DFT results

## monoclinic C8H18N2Te4 in No. 12
HSE12 results
calculated smallest direct gap: 1.981 eV
directionally averaged hole effective mass (harmonic mean): 0.973 m₀

## triclinic C15Bi2O15W3 in No. 2
HSE06 results
calculated smallest direct gap: 2.775 eV

## tetragonal Na2InH5 in No. 123
HSE06 results
calculated smallest direct gap: 1.719 eV
directionally averaged hole effective mass (harmonic mean): 0.714 m₀

## orthorhombic GaNbF8 in No. 65
DD-RSH-CAM results
calculated smallest direct gap: 9.041 eV
median optical transition energy: 16.92 eV

## rhombohedral SnBi2HfO6 in No. 146
AM05 results
calculated smallest direct gap: 1.813 eV

## tetragonal Ag2LiSbTe4 in No. 121
HSE03 results
calculated smallest direct gap: 0.509 eV

## trigonal Pb5CdS6 in No. 164, pressurized to 2 GPa
r²SCAN results
calculated smallest direct gap: 0.774 eV

## triclinic C6H5IN2 in No. 2
MGGAC results
calculated smallest direct gap: 1.788 eV

## orthorhombic ordered Cd0.75Hg0.25Se0.5Te0.5 in No. 38
r²SCAN results
calculated smallest direct gap: 0.412 eV

## tetragonal Mg2ZnSe2Te in No. 119, sheared by +1.12% between the [100] and [001] axes
vdW-DF2 results
calculated smallest direct gap: 1.710 eV

## triclinic C5H4N2O3S2 in No. 2
HSE06+D3(BJ) results
calculated smallest direct gap: 3.322 eV

## monoclinic Cs2BaZn2S4 in No. 12, same cell size and shape as Cs2BaZn2Se4
HSE06 results
calculated smallest direct gap: 3.139 eV

## triclinic PbNb2O2F8 in No. 2
rev-vdW-DF2 results
calculated smallest direct gap: 4.126 eV

## orthorhombic SrAu2GeS2Se2 in No. 18
M06-2X results
calculated smallest direct gap: 4.182 eV

## rhombohedral BaIn2SnO6 in No. 148
HLE17 results
calculated smallest direct gap: 3.410 eV

## monoclinic CuGe2P3 in No. 9
r²SCAN results
calculated smallest direct gap: 0.614 eV
measured: CuGe2P3 (E1, F-43m): optical gap 0.9 eV (powder, 300 K, diffuse reflection)

## monoclinic NiSnSe3 in No. 12
v2-sregTM results
calculated smallest direct gap: 0.782 eV

## tetragonal CaO2 in No. 139, pressurized to 4 GPa
DD-RSH-CAM results
calculated smallest direct gap: 7.071 eV

## monoclinic Te2SeSO8 in No. 8, uniaxial strain ε = -2.4% along [100]
HSE06 results
calculated smallest direct gap: 4.444 eV
strain energy: 2.778 meV per atom
σ (uniaxial, tension positive): -2.049 GPa

## cubic perovskite BaZrO3, -1% (110) biaxial strain
vdW-DF-C09 results
calculated smallest direct gap: 3.257 eV
measured: unstrained BaZrO3 (cubic perovskite, Pm-3m): smallest direct gap 4.89 eV (UV-visible transmittance)

## tetragonal K2CN2 in No. 139
v2-sregTM results
calculated smallest direct gap: 1.914 eV

## cubic RbPbCl3
HISS results
calculated smallest direct gap: 3.060 eV

## monoclinic C16H6S6 in No. 15, pressurized to 1.5 GPa
rVV10 results
calculated smallest direct gap: 1.536 eV

## rhombohedral Al6NAs5 in No. 146
HSE06 results
calculated smallest direct gap: 1.241 eV
Hill shear modulus: 49.20 GPa
isotropic Young's modulus in the Voigt–Reuss–Hill (VRH) scheme: 124.2 GPa
elastic constant C11: 159.8 GPa
elastic constant C12: 59.68 GPa
elastic constant C13: 40.80 GPa

## InB3N2P2, 2D form
PBEsol results
calculated smallest direct gap: 1.445 eV

## skippenite (Bi2Se2Te) in No. 166
mTASK results
calculated smallest direct gap: 1.705 eV
measured: Bi2Se2Te (alloy, R-3m): band gap 0.25 eV (ARPES at 10-80 K)

## trigonal Pb3Cd3SSe5 in No. 156
MGGAC results
calculated smallest direct gap: 1.756 eV

## Zr4Fe2Pt2SbAs3 in C2
B3PW91 results
calculated smallest direct gap: 1.992 eV

## rhombohedral ZnAs2Te in No. 160, -0.5% (0001) biaxial strain
LDA results
calculated smallest direct gap: 0.833 eV

## orthorhombic IrSiP in No. 31, +0.75% (010) biaxial strain
PBEsol results
remark: doubtful: the gap is so narrow that the bands may be crossed or inverted
calculated smallest direct gap: 0.740 eV

## Mg2CdGeO4 in Cm
HSE06 results
calculated smallest direct gap: 1.947 eV

## orthorhombic FeRu3Al12 in No. 38, under biaxial strain of -2.25% in the (001) plane, other dimensions fixed
HSE06 results
calculated smallest direct gap: 1.176 eV